When the (010) face of Sn2SiGe3 (No. 8) (6.3 Å film with H-terminated surfaces) is calculated with PBEsol+D3(BJ), the ionization potential is 4.62 eV. In the lab, BiI3 (R-3) shows an ionisation energy of 6.3 eV (film, ultraviolet photoelectron spectroscopy). We ran HSE06@PBE on a 2D sheet of rhombohedral BiI3 (No. 148) (2L) and found that its ionization potential is 6.90 eV. We ran DFT (r2SCAN) on the (10-10) surface of In3Al3P3Sb2As (P31m) (6.3 Å film) and found that its ionization potential is 5.36 eV. When the (100) face of SiGe (No. 51) (9.9 Å film with H-terminated surfaces) is calculated with HSE03, the ionization potential is 4.84 eV. When the (11-20) surface of NaKCl2 (R-3m) (6.4 Å film) is calculated with HSE06@PBE, the ionization potential is 6.85 eV. We ran DFT (PBE) on the (110) face of BaSrBiCl (No. 123) (13.2 Å thin film) and found that its ionization potential is 3.23 eV. We ran DFT (PBEsol) on the (100) face of Cd2SSe (No. 31) (8.4 Å thin film) and found that its ionization potential is 5.84 eV. We ran PBE+D3(BJ) on a sheet of MoSeTe (P63mc) (2 layers) (remark: doubtful) and found that its ionization potential is 4.16 eV. We ran HSE06@PBE on a neutral sulfur vacancy (site 2 of 4) in a sheet of Mo3S4Se2 (simulation box of 27 atoms) and found that its ionization potential is 5.71 eV. We ran DFT (PBEsol) on a (100)-oriented slab of HfO2 (approx. thickness 10 Å, Se instead of the outermost O) and found that its ionization potential is 5.71 eV. We ran DFT (LDA) on the (001) surface of MgGeO3 (C2/m) (12.5 Å film) and found that its ionization potential is 6.60 eV. We ran DFT (r2SCAN) on the (001) face of rock-salt LiH (10.1 Å thin film) and found that its ionization potential is 4.30 eV. When a 2D sheet of AgCuF4 (No. 14) (number of layers: 1) is calculated with MS2, the ionization potential is 7.24 eV. Experiment gives CdSe (phase not stated) an ionisation energy of 6.62 eV (single crystal, (110) face, 1x1 surface). We ran DFT (PBEsol) on the (110) face of zinc-blende CdSe (17.2 Å thin film) and found that its ionization potential is 5.68 eV. We ran DFT (LDA) on a 2D sheet of PbF4 (No. 139) (2L) and found that its ionization potential is 10.75 eV. When the (010) face of α-PbF2 (7.7 Å thin film) is calculated with DFT (PBE), the ionization potential is 6.79 eV. When the (11-20) face of Al2PSb (No. 156) (12.3 Å thin film) is calculated with HSE06@PBE, the ionization potential is 5.11 eV. We ran LAK on the (010) face of BaNCSCl (No. 11) (9.3 Å thin film) and found that its ionization potential is 6.00 eV. When a sheet of WSeTe (P63mc) (3 layers) is calculated with DFT (r2SCAN) (remark: doubtful), the ionization potential is 5.49 eV. When the (001) surface of YNbO4 (P21) (5.3 Å film) is calculated with DFT (PBEsol), the ionization potential is 3.62 eV. When the (100) surface of Cs2PdI2F4 (C2/m) (8.8 Å film) is calculated with DFT (PBE), the ionization potential is 6.17 eV. When the (110) surface of LaSO (Cmce) (5.4 Å film) is calculated with BLYP+D3(BJ), the ionization potential is 3.50 eV. We ran HSE03 on the (11-20) face of SnSi3 (No. 156) (4.1 Å film with H-terminated surfaces) and found that its ionization potential is 5.84 eV. We ran WC on the (10-11) face of corundum-type In2S3 (8.2 Å thin film) and found that its ionization potential is 6.71 eV.